- rhombohedral Mg5In (space group R32): DFT (r2SCAN) mass per unit volume 2.926 g/cm3, average distance from each atom to its closest neighbor 3.144 angstrom, unit cell dimension a 5.448 angstrom, unit-cell edge length c 15.65 angstrom, mean In-site bond distance (CN = 12) 3.162 angstrom
- trigonal GeSSe (space group P3m1): PBE+D3(BJ) mass per unit volume 4.894 g/cm3, average distance from each atom to its closest neighbor 2.480 angstrom, unit cell dimension a 3.505 angstrom, unit-cell edge length c 5.859 angstrom, mean Ge-site bond distance (CN = 6) 2.495 angstrom [measured: GeSSe (α): density = 4 g/cm³]
- marcasite FeS2: DFT (r2SCAN) mass per unit volume 4.928 g/cm3, average distance from each atom to its closest neighbor 2.213 angstrom, unit cell dimension a 4.428 angstrom, lattice constant b 5.401 angstrom, unit-cell edge length c 3.380 angstrom, mean S-site bond distance (CN = 4) 2.232 angstrom [measured: density = 4.9 g/cm³ (marcasite), a = 4.445, b = 5.425, c = 3.386 Å (diffraction, on the paper's own axes)]
- rhombohedral BiSbTe3 (space group R3m), R3m order with 50% unlike pairs: PBE+D3(BJ) mass per unit volume 7.281 g/cm3, average distance from each atom to its closest neighbor 3.042 angstrom, unit cell dimension a 8.657 angstrom, unit-cell edge length c 30.09 angstrom
- cubic Ag (space group Im-3m): DFT (PBE) mass per unit volume 9.939 g/cm3, average distance from each atom to its closest neighbor 2.861 angstrom, unit cell dimension a 3.303 angstrom, minimum distance from Ag to any other atom 2.861 angstrom [measured: Ag (phase not stated): density = 10.5 g/cm³ (293 K, cubic)]
- rhombohedral FeGaO3 (space group R32): DFT (PBEsol) (remark: not the ground state) mass per unit volume 5.801 g/cm3, average distance from each atom to its closest neighbor 1.942 angstrom, unit cell dimension a 5.044 angstrom, unit-cell edge length c 13.53 angstrom, mean Ga-site bond distance (CN = 6) 2.006 angstrom [measured: FeGaO3 (Pna21): density = 5330 kg/m³]
- trigonal PbSi3 (space group P3m1): DFT (PBE) mass per unit volume 4.842 g/cm3, average distance from each atom to its closest neighbor 2.453 angstrom, unit cell dimension a 4.099 angstrom, unit-cell edge length c 6.868 angstrom, mean Pb-site bond distance (CN = 4) 2.634 angstrom
- Ta2C (space group Fd-3m): DFT (PBEsol) mass per unit volume 15.16 g/cm3, average distance from each atom to its closest neighbor 2.168 angstrom, unit cell dimension a 8.685 angstrom, mean Ta-site bond distance (CN = 3) 2.168 angstrom [measured: Ta2C (P-3m1): density = 15.1 g/cm³ (298 K)]
- PdCo (space group P-3m1): DFT (PBE) (remark: not the ground state) mass per unit volume 10.26 g/cm3, average distance from each atom to its closest neighbor 2.533 angstrom, unit cell dimension a 2.690 angstrom, unit-cell edge length c 8.537 angstrom, mean Pd-site bond distance (CN = 12) 2.720 angstrom
- orthorhombic ZrCr3N4 (space group Cmmm): DFT (PBE) mass per unit volume 6.383 g/cm3, average distance from each atom to its closest neighbor 2.105 angstrom, unit cell dimension a 5.995 angstrom, lattice constant b 8.555 angstrom, unit-cell edge length c 3.076 angstrom, mean Cr-site bond distance (CN = 6) 2.122 angstrom
- zinc blende BeO: DFT (PBE) mass per unit volume 2.978 g/cm3, average distance from each atom to its closest neighbor 1.655 angstrom, unit cell dimension a 3.821 angstrom, mean O-site bond distance (CN = 4) 1.655 angstrom [measured: BeO (alpha, hexagonal, P63mc): density = 3 g/cm³]
- wurtzite ZnSe: DFT (r2SCAN) mass per unit volume 5.262 g/cm3, average distance from each atom to its closest neighbor 2.454 angstrom, unit cell dimension a 4.000 angstrom, unit-cell edge length c 6.575 angstrom, mean Se-site bond distance (CN = 4) 2.455 angstrom [measured: density = 5.26 g/cm³ (wurtzite, 300 K), a = 3.98, c = 6.53 Å (wurtzite)]
- trigonal Ni2CuAl (space group P3m1): DFT (PBE) mass per unit volume 7.364 g/cm3, average distance from each atom to its closest neighbor 2.452 angstrom, unit cell dimension a 4.045 angstrom, unit-cell edge length c 9.925 angstrom
- tetragonal NbO2Br (space group P4/mmm): DFT (PBE) mass per unit volume 4.262 g/cm3, average distance from each atom to its closest neighbor 2.117 angstrom, unit cell dimension a 3.868 angstrom, unit-cell edge length c 5.333 angstrom, mean Nb-site bond distance (CN = 4) 1.934 angstrom
- trigonal GePb7C7Sn (space group P3m1): DFT (PBEsol) mass per unit volume 9.188 g/cm3, average distance from each atom to its closest neighbor 2.306 angstrom, Pb-site bond distance averaged over the first neighbor shell 2.285 angstrom
- tetragonal ReCu (space group P4/mmm): DFT (PBE) mass per unit volume 15.26 g/cm3, average distance from each atom to its closest neighbor 2.589 angstrom, unit cell dimension a 2.589 angstrom, unit-cell edge length c 4.054 angstrom, mean Re-site bond distance (CN = 12) 2.684 angstrom
- rhombohedral SnSiO3 (space group R-3): DFT (PBEsol) mass per unit volume 4.780 g/cm3, average distance from each atom to its closest neighbor 1.859 angstrom, unit cell dimension a 4.732 angstrom, unit-cell edge length c 20.94 angstrom, mean Sn-site bond distance (CN = 6) 2.666 angstrom
- monoclinic ordered Hf0.75Zr0.25S2 (space group C2/m): DFT (LDA) mass per unit volume 5.844 g/cm3, average distance from each atom to its closest neighbor 2.482 angstrom, unit cell dimension a 12.42 angstrom, lattice constant b 7.203 angstrom, unit-cell edge length c 5.611 angstrom, ∠(a, c) of the conventional cell 90.01 deg
- hexagonal Sc2InGaSe6 (space group P-6m2): DFT (PBEsol) mass per unit volume 4.934 g/cm3, average distance from each atom to its closest neighbor 2.617 angstrom, unit cell dimension a 4.277 angstrom, unit-cell edge length c 15.89 angstrom, Se-site bond distance averaged over the first neighbor shell 2.647 angstrom
- monoclinic TiSi3O8 (space group C2): DFT (PBEsol) mass per unit volume 2.088 g/cm3, average distance from each atom to its closest neighbor 1.637 angstrom, unit cell dimension a 7.375 angstrom, lattice constant b 7.575 angstrom, unit-cell edge length c 7.406 angstrom, ∠(a, c) of the conventional cell 90.00 deg
- rhombohedral CaZnO2 (space group R3m): DFT (r2SCAN) mass per unit volume 3.925 g/cm3, average distance from each atom to its closest neighbor 2.028 angstrom, unit cell dimension a 3.451 angstrom, unit-cell edge length c 16.91 angstrom, mean Ca-site bond distance (CN = 4) 2.189 angstrom
- orthorhombic TaInF5 (space group Immm): PBE+D3(BJ) mass per unit volume 4.599 g/cm3, average distance from each atom to its closest neighbor 2.025 angstrom, unit cell dimension a 4.007 angstrom, mean In-site bond distance (CN = 2) 2.004 angstrom
- CsHgSb (space group P63/mmc): DFT (PBEsol) mass per unit volume 6.442 g/cm3, average distance from each atom to its closest neighbor 3.205 angstrom, unit cell dimension a 4.845 angstrom, unit-cell edge length c 11.54 angstrom, mean Cs-site bond distance (CN = 12) 4.019 angstrom
- MgLu2Ta (space group Fm-3m): DFT (PBEsol) mass per unit volume 10.36 g/cm3, average distance from each atom to its closest neighbor 3.068 angstrom, unit cell dimension a 7.086 angstrom, mean Ta-site bond distance (CN = 8) 3.068 angstrom
- orthorhombic WTi3Te8 (space group Imm2): rev-vdW-DF2 mass per unit volume 6.988 g/cm3, average distance from each atom to its closest neighbor 2.766 angstrom, unit cell dimension a 3.663 angstrom, lattice constant b 27.37 angstrom, unit-cell edge length c 6.391 angstrom, mean Ti-site bond distance (CN = 6) 2.781 angstrom
- Ag4Sb4Se7S (space group R3m): DFT (PBEsol) mass per unit volume 6.938 g/cm3, average distance from each atom to its closest neighbor 2.780 angstrom, unit cell dimension a 8.103 angstrom, unit-cell edge length c 18.98 angstrom, mean Sb-site bond distance (CN = 6) 2.866 angstrom
- orthorhombic LaTiAl2O6 (space group Imm2): DFT (r2SCAN) mass per unit volume 5.489 g/cm3, average distance from each atom to its closest neighbor 1.944 angstrom, unit cell dimension a 5.354 angstrom, lattice constant b 7.359 angstrom, unit-cell edge length c 5.171 angstrom, mean Ti-site bond distance (CN = 5) 2.114 angstrom
- monoclinic PtCrO2 (space group C2/m): DFT (PBE) mass per unit volume 10.27 g/cm3, average distance from each atom to its closest neighbor 1.993 angstrom, unit cell dimension a 4.955 angstrom, lattice constant b 2.961 angstrom, unit-cell edge length c 6.354 angstrom, ∠(a, c) of the conventional cell 104.4 deg
- rhombohedral MgAl4 (space group R-3m): DFT (PBE) mass per unit volume 2.494 g/cm3, average distance from each atom to its closest neighbor 2.870 angstrom, unit cell dimension a 2.921 angstrom, unit-cell edge length c 35.75 angstrom, mean Mg-site bond distance (CN = 12) 2.967 angstrom
- orthorhombic Sr2ZrTiO6 (space group Pmm2): DFT (PBEsol) mass per unit volume 5.182 g/cm3, average distance from each atom to its closest neighbor 2.079 angstrom, unit cell dimension a 4.014 angstrom, lattice constant b 7.955 angstrom, unit-cell edge length c 4.117 angstrom, mean Zr-site bond distance (CN = 6) 2.056 angstrom
- cubic Cs2RbBiF6 (space group Fm-3m): DFT (LDA) mass per unit volume 5.139 g/cm3, average distance from each atom to its closest neighbor 2.486 angstrom, unit cell dimension a 9.552 angstrom, mean Rb-site bond distance (CN = 6) 2.556 angstrom [measured: a = 9.72 Å (diffraction)]
- rhombohedral SbNiO3 (space group R3c): DFT (PBEsol) (remark: not the ground state) mass per unit volume 6.617 g/cm3, average distance from each atom to its closest neighbor 2.043 angstrom, unit cell dimension a 5.289 angstrom, unit-cell edge length c 14.20 angstrom, mean Sb-site bond distance (CN = 6) 2.128 angstrom